{"compound": "orthorhombic LaRuGeSi", "space_group": "Cmcm", "method": "PBEsol, Reuss's bound at 300 K", "Reuss-averaged bulk modulus at 300 K (PBEsol) [GPa]": 108}
{"compound": "orthorhombic calcium tantalum oxide CaTaO₃", "space_group": "Cmcm", "method": "r²SCAN+rVV10", "E_form [eV atom⁻¹]": -3.12}
{"compound": "SrLa2Ga2O7", "space_group": "I4/mmm", "method": "r2SCAN meta-GGA", "computed bandgap [eV]": 3.57}
{"compound": "rhombohedral magnesium manganese chloride MgMnCl₆", "space_group": "R3", "method": "r²SCAN+rVV10", "remark": "the magnetic order is undecided", "largest atom-resolved magnetic moment [Bohr magnetons]": 2.90, "saturation magnetisation μ_0M_s [T]": 0.19, "energy advantage of parallel spin alignment over the best alternative arrangement [meV per magnetic atom]": 0.0}
{"compound": "Y5Ga3", "space_group": "P63/mcm", "method": "r2SCAN meta-GGA", "Fermi velocity (RMS average) [10⁵ m/s]": 1.77}
{"compound": "trigonal SrAlGeH", "space_group": "P3m1", "system": "temperature: 300, bands: hse06, carriers: holes, doping: 19", "method": "AMSET without the carriers' screening of phonons (r²SCAN's bands fitted to HSE06's, with spin-orbit coupling)", "hole mobility at 300 K (AMSET) [cm2/V·s]": 95, "AMSET hole mobility along the second-best axis at 300 K [cm2/V·s]": 118, "fraction of hole scattering due to polar phonons in the pure crystal at 300 K [%]": 92, "inverse hole lifetime due to polar phonons in the impurity-free crystal at 300 K [per ps]": 33.0, "hole mobility at p = 10¹⁹ cm⁻³ and 300 K (AMSET) [cm2/V·s]": 57, "p-type conductivity at p = 10¹⁹ cm⁻³ and 300 K (AMSET) [S/cm]": 91}
{"compound": "CaHgOBr2", "space_group": "P21/m", "method": "r²SCAN+rVV10", "pressure derivative of the average refractive index (dn/dP) [10⁻³ per GPa]": 22.85, "highest photoelastic stress coefficient [per TPa]": 39, "highest AO figure of merit for longitudinal acoustic waves [10⁻¹⁵ s³/kg]": 34.91, "max. Brillouin FOM (n⁷p²/ρv) [10⁻⁹ m² s/kg]": 746.9}
{"compound": "tetragonal gold aluminum sulfide AuAlS₂", "space_group": "I-42d", "method": "r2SCAN meta-GGA", "theoretical density [g/cm3]": 5.74, "energy above the lowest-energy combination of other phases [meV per atom]": 146, "atomisation energy per atom [eV atom⁻¹]": 3.94}
{"compound": "monoclinic beryllium vanadium oxide BeV₂O₆", "space_group": "C2", "method": "r²SCAN+rVV10", "E_form [eV atom⁻¹]": -2.54}
{"compound": "tetragonal Li₂TeCl₆", "space_group": "P4₂/mnm", "method": "HSE06 hybrid DFT", "computed minimum direct band gap [eV]": 3.39}
{"compound": "TlPb3SeS3", "space_group": "Pm-3m", "method": "r2SCAN meta-GGA", "cell volume per atom [A^3/atom]": 26.9}
{"compound": "NaNbSe2", "space_group": "P63/mmc", "experiment": "volume 20.10 Å³/atom (diffraction)", "method": "r2SCAN meta-GGA", "cell volume per atom [A^3/atom]": 20.4}
{"compound": "hexagonal Th₃Si₅H", "space_group": "P-62m", "method": "r2SCAN meta-GGA", "E_form [eV atom⁻¹]": -0.65}
{"compound": "orthorhombic platinum beryllium silicide PtBeSi", "space_group": "Fmmm", "method": "a learned potential, which relaxed it where DFT didn't", "volume of the structure optimised with an ML potential alone [A^3/atom]": 13.94, "formation energy E_f from a purely MLIP-based relaxation [eV atom⁻¹]": -0.292, "E_hull (ML potential only, no DFT relaxation) [meV per atom]": 252}
{"compound": "tetragonal thallium telluride Tl₅Te₃", "space_group": "I4/mcm", "method": "HSE06 with spin-orbit coupling", "SOC-included electronic gap at the HSE06 level [eV]": 0.00, "topologically nontrivial band gap calculated with HSE06 [eV]": 0.00}
{"compound": "tetragonal bismuth scandium oxide BiSc₂O₂", "space_group": "I4/mmm", "method": "r²SCAN+rVV10", "E_form [eV atom⁻¹]": -2.83}